DFT results

1. RbAsF4 in C2, no. 5: GGA-PBEsol cell parameter a 8.001 Å, length of lattice vector b 4.722 Å, lattice parameter c 6.476 Å, mass per unit volume 3.455 g cm⁻³, average nearest-neighbor distance ⟨d_NN⟩ 2.012 Å, mean interatomic distance between rubidium and its 10 nearest neighbouring atoms 3.102 Å
2. CdSnAsSb in R3m, no. 160: r²SCAN cell parameter a 4.476 Å, lattice parameter c 21.90 Å, mass per unit volume 5.609 g cm⁻³, average nearest-neighbor distance ⟨d_NN⟩ 2.662 Å, min. As–1NN distance 2.573 Å, longest As–neighbour distance in the first coordination sphere 2.626 Å
3. Hg3ZnS2Te2 in Pmm2, no. 25: r²SCAN cell parameter a 4.307 Å, length of lattice vector b 4.368 Å, lattice parameter c 12.22 Å, mass per unit volume 7.127 g cm⁻³, average nearest-neighbor distance ⟨d_NN⟩ 2.610 Å, min. S–1NN distance 2.432 Å
4. Rb2K3AgO2Te in Pmm2: r²SCAN cell parameter a 5.374 Å, length of lattice vector b 5.523 Å, lattice parameter c 9.588 Å, mass per unit volume 3.243 g cm⁻³, average nearest-neighbor distance ⟨d_NN⟩ 2.596 Å, min. K–1NN distance 2.703 Å
5. Sb4S5 in P2_1, no. 4, external pressure of 1 GPa: r2SCAN+D3(BJ) cell parameter a 6.786 Å, length of lattice vector b 11.76 Å, lattice parameter c 6.783 Å, mass per unit volume 4.382 g cm⁻³, average nearest-neighbor distance ⟨d_NN⟩ 2.441 Å, min. Sb–1NN distance 2.429 Å
6. Y4Hg3Zn in P4/mmm, no. 123, external pressure of 8 GPa: r²SCAN cell parameter a 3.546 Å, lattice parameter c 14.32 Å, mass per unit volume 9.427 g cm⁻³, average nearest-neighbor distance ⟨d_NN⟩ 3.066 Å, mean radius of the first coordination shell around the yttrium site 3.095 Å
7. Ni2Ge in P6_3/mmc, no. 194: r²SCAN cell parameter a 3.980 Å, lattice parameter c 5.031 Å, mass per unit volume 9.144 g cm⁻³, average nearest-neighbor distance ⟨d_NN⟩ 2.370 Å, min. Ge–1NN distance 2.298 Å, longest Ge–neighbour distance in the first coordination sphere 2.620 Å [experimental value: a = 3.96 Å (NiAs type)]
8. Al3PAs2 in I-4m2, no. 119, +1% biaxial strain parallel to (001): r²SCAN cell parameter a 4.006 Å, lattice parameter c 16.64 Å, mass per unit volume 3.254 g cm⁻³, average nearest-neighbor distance ⟨d_NN⟩ 2.428 Å, min. As–1NN distance 2.454 Å, longest As–neighbour distance in the first coordination sphere 2.455 Å
9. V2WMo in Fm-3m, no. 225, external pressure of 3 GPa: r²SCAN cell parameter a 6.098 Å, mass per unit volume 11.18 g cm⁻³, average nearest-neighbor distance ⟨d_NN⟩ 2.641 Å
10. anti-NiAs-type NbN, uniaxial strain ∥ [0001]: -1.6%: r²SCAN cell parameter a 2.979 Å, lattice parameter c 5.494 Å, mass per unit volume 8.410 g cm⁻³, average nearest-neighbor distance ⟨d_NN⟩ 2.201 Å, min. N–1NN distance 2.201 Å, longest N–neighbour distance in the first coordination sphere 2.201 Å [experimental value: unstrained NbN (phase not stated): density = 8.4 g/cm³ (298 K); unstrained NbN (δ (NbN II), hexagonal, P63/mmc): a = 2.968, c = 5.535 Å (X-ray powder diffraction)]
11. PtSnTe3S in P3m1, -0.5% uniaxial strain along [11-20]: r2SCAN+D3(BJ) cell parameter a 4.005 Å, lattice parameter c 11.38 Å, mass per unit volume 7.686 g cm⁻³, average nearest-neighbor distance ⟨d_NN⟩ 2.725 Å, min. S–1NN distance 2.699 Å, longest S–neighbour distance in the first coordination sphere 2.705 Å
12. Cu4ZnAl in C2/m, -1.5% biaxial strain in the (100) plane: GGA-PBEsol cell parameter a 8.398 Å, length of lattice vector b 3.426 Å, lattice parameter c 5.251 Å, mass per unit volume 8.030 g cm⁻³, average nearest-neighbor distance ⟨d_NN⟩ 2.527 Å, min. Zn–1NN distance 2.531 Å
13. LiBa2AgP2 in P-6m2, no. 187: r²SCAN cell parameter a 4.500 Å, lattice parameter c 8.843 Å, mass per unit volume 4.835 g cm⁻³, average nearest-neighbor distance ⟨d_NN⟩ 2.866 Å
14. A15 V3Ge in Pm-3n, no. 223: r²SCAN cell parameter a 4.736 Å, mass per unit volume 7.046 g cm⁻³, average nearest-neighbor distance ⟨d_NN⟩ 2.438 Å, min. Ge–1NN distance 2.648 Å, longest Ge–neighbour distance in the first coordination sphere 2.648 Å [experimental value: a = 4.769 Å (beta-W type (A15), X-ray diffraction)]
15. MgPt2In in Pmm2, no. 25: r²SCAN cell parameter a 2.966 Å, length of lattice vector b 4.713 Å, lattice parameter c 4.774 Å, mass per unit volume 13.17 g cm⁻³, average nearest-neighbor distance ⟨d_NN⟩ 2.784 Å
16. NSe in C2/c: r2SCAN+D3(BJ) cell parameter a 9.709 Å, length of lattice vector b 9.763 Å, lattice parameter c 6.364 Å, mass per unit volume 4.224 g cm⁻³, average nearest-neighbor distance ⟨d_NN⟩ 1.786 Å, β (conventional cell) 104.2 degrees [experimental value: a = 9.65, b = 9.73, c = 6.47 Å (on the paper's own axes), density = 4.2 g/cm³ (monoclinic)]